## BaZn [Pnma, no. 62]
DFT-r2SCAN results
crystal density: 4.83 g/cm³
decomposition energy (negative if stable): 12 meV per atom
energy of cohesion: 1.93 eV/atom
electronic DOS g(EF): 0.90 per eV per atom

## Li2SnS3 [C2/c, no. 15]
DFT-HSE06 results
computed minimum direct band gap: 2.35 eV
experiment: band gap = 2.38 eV (monoclinic)

## NaTa3O8 [P2_1/c, no. 14]
DFT-r2SCAN results
percentage of the positive CTE contribution offset by negative-Grüneisen modes at 300 K (r2SCAN): 1 %
orientationally averaged coefficient of linear thermal expansion αL at 300 K from fully quasiharmonic r²SCAN calculations: 6.5 ppm/K
thermoelastic relaxation strength at 300 K (r2SCAN): 5.11 parts per thousand

## LiBC (lithium borocarbide) [I4/mcm, no. 140]
Meep, on r2SCAN with the gap of HSE06 results
248 nm extinction ratio as a wire-grid polarizer: 5.2 dB
248 nm transmittance as a wire-grid polarizer: 47 %

## AuGeTe [Pmn21]
r2SCAN+rVV10 results
majority-minus-minority spin polarisation of the current: 0.00 %
root mean square Fermi velocity: 6.63 10⁵ m/s
lowest intraband plasma frequency over all polarization directions: 1.40 eV
product of bulk resistivity and electron mean free path: 25.6 10⁻¹⁶ Ω m²
ρλ figure of merit along the optimum axis: 15.7 10⁻¹⁶ Ω m²
worst-axis ρλ product: 112.5 10⁻¹⁶ Ω m²

## HgInPSe [R3m]
r2SCAN+rVV10 results
bulk modulus K: 62 GPa

## KBa2LaF8 [I4/mmm], (112) surface
DFT-r2SCAN results
E_vac − E_VBM: 7.81 eV

## SrCu2O2 [I4_1/amd, no. 141]
DD-r2SCANH with spin-orbit coupling results
lowest direct band-to-band transition energy minus band gap in DD-r2SCANH: 0.00 eV

## Ca5Bi3O [Cmcm]
DFT-HSE06 results
computed electronic band gap: 0.00 eV

## HfTe4Cl6 [P-1, no. 2]
DFT-HSE06 results
computed electronic band gap: 1.33 eV

## CaCo2O4 [I41/a]
r2SCAN+U+rVV10 results
remark: without scattering by spins
lattice thermal conductivity along the a axis at 300 K from the Boltzmann transport equation with r2SCAN+U: 5.38 W/mK
b-axis κL at 300 K from the phonon BTE with r2SCAN+U: 5.38 W/mK
c-axis lattice thermal conductivity at 300 K from the Boltzmann transport equation with r2SCAN+U: 8.39 W/mK
average lattice thermal conductivity of the isotopically pure crystal at 300 K (BTE, r2SCAN+U): 6.40 W/mK
phonon thermal conductivity κph in the direction where it is highest, from the Boltzmann equation with r2SCAN+U at 300 K: 8.39 W/mK

## Zn2SnGeN4 [Pc, no. 7]
DFT-HSE06 results
atomic volume: 12.4 Å³/atom

## Tm3Al5O12 [Ia-3d]
HSE06+D3 results
static εr: 10.7

## LaGa2 [P6/mmm, no. 191], wavelength: 555, thickness: 200
PBEsol, from the optical spectrum results
plasma frequency of the conduction electrons: 3.88 eV

## cattierite (cobalt disulfide)
DFT-r2SCAN results
maximum magnetic moment on an individual atom: 1.05 μ_B
saturation magnetisation μ_0M_s: 0.28 T
energy of the lowest non-ferromagnetic order relative to the ferromagnetic state: 69 meV per magnetic atom
experiment: ordered moment = 0.882 μB (pyrite type, single crystal, for Co, 20 K, unpolarised neutron diffraction), saturation moment per atom = 0.3 μB (cubic pyrite)

## Sr2RhO4 (distrontium rhodate) [I4/mmm, no. 139]
DFT-r2SCAN results
remark: the magnetic order is undecided
maximum magnetic moment on an individual atom: 0.57 μ_B
saturation magnetisation μ_0M_s: 0.13 T
Fermi-level spin polarization magnitude: 91 %
energy of the lowest non-ferromagnetic order relative to the ferromagnetic state: 0.0 meV per magnetic atom

## Co5Ga6 [Immm, no. 71]
r2SCAN+DMFT at 600 K with a fixed double counting results
remark: with mostly assumed scattering
κe(600 K) from paramagnetic DMFT: 26.2 W/mK

## CuAs3 [I-42d, no. 122]
DFT-r2SCAN results
total magnetic moment per atom: 0.00 μB/atom

## AgBiOSe [P4/nmm]
DFT-r2SCAN results
modulus of elasticity in shear: 33 GPa
elastic modulus: 87 GPa

## BaAg2SnSe4 [Ama2]
DFT-r2SCAN results
crystal density: 5.58 g/cm³
decomposition energy (negative if stable): 8 meV per atom
energy of cohesion: 3.51 eV/atom
experiment: BaAg2SnSe4 (orthorhombic, I222): density = 5.88 g/cm³ (calculated from X-ray cell)

## Fe3AlSi2 [P6/mmm, no. 191], (11-21)-oriented surface
DFT-r2SCAN results
surface energy σ: 2.12 J/m^2

## Cs2In2(Te4O10)(TeO3)2 [P-1, no. 2]
DFT-r2SCAN results
E_form: -1.40 eV/atom

## Sc3InSe6 [R3, no. 146]
TASK results
computed offset of the lowest direct gap above the band gap from the TASK meta-GGA: 0.47 eV

## Cu2ZnSiTe2Se2 [C2, no. 5]
perturbation theory (r2SCAN) results
ion-clamped dielectric constant passed to AMSET: 9.8

## Ca5Au2N4 [P4/ncc]
a photodiode's simulation (drift-diffusion, with HSE06's gap and AMSET on r2SCAN's bands) results
photodiode cut-off frequency: 0.62 GHz
efficiency-bandwidth product: 0.62 GHz
saturation photocurrent density: 36.3 A/cm²
quantum efficiency under 355 nm illumination: 100 %

## wurtzite-derived Zn3MoN4
r2SCAN with the gap of HSE06, with independent particles results
highest principal refractive index n_max (532 nm): 2.88

## WRh2Zn [P4/mmm]
G0W0@r2SCAN results
G0W0 electron lifetime at 2 eV: 8.88 fs
G₀W₀ IMFP for 2 eV electrons: 4.5 nm
G₀W₀ IMFP for 5 eV electrons: 1.7 nm
G0W0 hole lifetime at 2 eV: 6.8 fs
hole IMFP at 2 eV (G0W0): 1.9 nm

## HgAu2SnTeS3 [Cm, no. 8]
r2SCAN+rVV10 results
E_form: -0.12 eV/atom

## CdZn3O4 [P3m1]
r2SCANh results
total magnetic moment per atom: 0.00 μB/atom

## Ag2ZnSiSe4 [I-4, no. 82], bands: hse06, direction: fastest, kelvin: 300, field: 100, length: 50, height: 0.65
ensemble Monte Carlo (on r2SCAN's valleys corrected by HSE06, with an input set by hand) results
remark: with an input chosen by hand
average electron velocity over the first 50 nm at 100 kV/cm: 3.22 10⁷ cm/s
MC-simulated electron mobility μn along the applied field: 880 cm²/(V s)

## Mg2CdS3 [Cmc2_1, no. 36]
DFT-r2SCAN results
E_form: -1.37 eV/atom

## ordered Mg0.125Zn0.875O [P3m1, no. 156]
DFT-r2SCAN results
crystal density: 5.36 g/cm³
decomposition energy (negative if stable): 12 meV per atom
energy of cohesion: 3.96 eV/atom